Computed values

## VMg2O4 [Imma]
r2SCAN meta-GGA results
volume: 10.5 Å³/atom

## CoP2O6 [I4_122]
DFT (PBE) results
volume: 28.4 Å³/atom
measured: CoP2O6 (C2/c): volume = 11.84 Å³/atom (diffraction)

## WFeHg2O6 [C2/m]
r²SCAN+U results
volume: 24.1 Å³/atom

## CoCr2O7 [R-3c]
r²SCAN+U results
volume: 16.0 Å³/atom

## YO2H [P2_1/m]
DFT (PBE) results
volume: 11.3 Å³/atom

## PtIrUSi2 [P4/nmm]
r2SCAN meta-GGA results
volume: 17.0 Å³/atom

## TaNi2Te2 [Pnma]
r²SCAN+rVV10 results
volume: 19.8 Å³/atom
measured: volume = 19.68 Å³/atom (diffraction)

## CrMnCuO4 [Imma]
r²SCAN+U results
volume: 10.3 Å³/atom

## Cr2MgO4 [P2/m]
r²SCAN+U results
volume: 10.1 Å³/atom
measured: Cr2MgO4 (Fd-3m): volume = 10.33 Å³/atom (diffraction)

## PbTiAs2O8 [C2/m]
r2SCAN meta-GGA results
volume: 14.0 Å³/atom

## Mo4Au3F32 [P-1]
r²SCAN+U results
volume: 18.9 Å³/atom

## CuOHF [Cc]
r2SCAN meta-GGA results
volume: 10.0 Å³/atom
measured: CuOHF (P21/c): volume = 9.87 Å³/atom (diffraction)

## MnHgS2 [I-42d]
r²SCAN+rVV10 results
volume: 23.1 Å³/atom

## orthorhombic PdS2 [Pbca]
r²SCAN+rVV10 results
volume: 19.1 Å³/atom
measured: volume = 18.99 Å³/atom (diffraction)

## CrCuSr2O3S [P4/nmm]
r2SCAN meta-GGA results
volume: 14.6 Å³/atom

## Mn3AgRbSe4 [P2]
r²SCAN+rVV10 results
volume: 27.8 Å³/atom

## SnPtEu [Pnma]
r2SCAN meta-GGA results
volume: 23.3 Å³/atom

## Rh3Ni2Ca [P6/mmm]
DFT (PBE) results
volume: 15.9 Å³/atom

## Fe3O4 [C2/m]
r²SCAN+U results
volume: 10.8 Å³/atom
measured: Fe3O4 (Fd-3m): volume = 10.56 Å³/atom (diffraction)

## BaTiS3 [Cmc21]
r2SCAN meta-GGA results
volume: 23.4 Å³/atom
measured: BaTiS3 (P63/mmc): volume = 22.92 Å³/atom (diffraction)

## rock-salt ZnO
r²SCANh results
volume: 9.6 Å³/atom
measured: ZnO (P63mc): volume = 11.90 Å³/atom (293 K, diffraction)

## NdC4SeI [P-3m1]
r²SCAN+rVV10 results
volume: 21.6 Å³/atom

## BiAgO2 [C2/c]
HSE06 hybrid DFT results
volume: 22.7 Å³/atom

## Zr2Ge [I4/mcm]
r2SCAN meta-GGA results
volume: 20.0 Å³/atom

## CoVO3 [C2/m]
r²SCAN+U results
volume: 13.1 Å³/atom

## MgCd2O(OH)4 [P-3m1]
r²SCAN+D3 results
volume: 9.6 Å³/atom

## MgCaTe2 [I-42d]
r²SCAN+rVV10 results
volume: 38.1 Å³/atom

## MnNi2Cl6 [C2/m]
r²SCAN+U+rVV10 results
volume: 20.9 Å³/atom

## Ni2Y5Te2 [Cmcm]
DFT (PBE) results
volume: 25.1 Å³/atom

## MnCaF5 [C2/c]
r²SCAN+U results
volume: 14.5 Å³/atom
measured: MnCaF5 (P2/c): volume = 14.28 Å³/atom (293 K, diffraction)

## LiNaB2O4 [P-1]
r2SCAN meta-GGA results
volume: 10.2 Å³/atom

## BaSrGaTaO6 [F-43m]
r2SCAN meta-GGA results
volume: 12.7 Å³/atom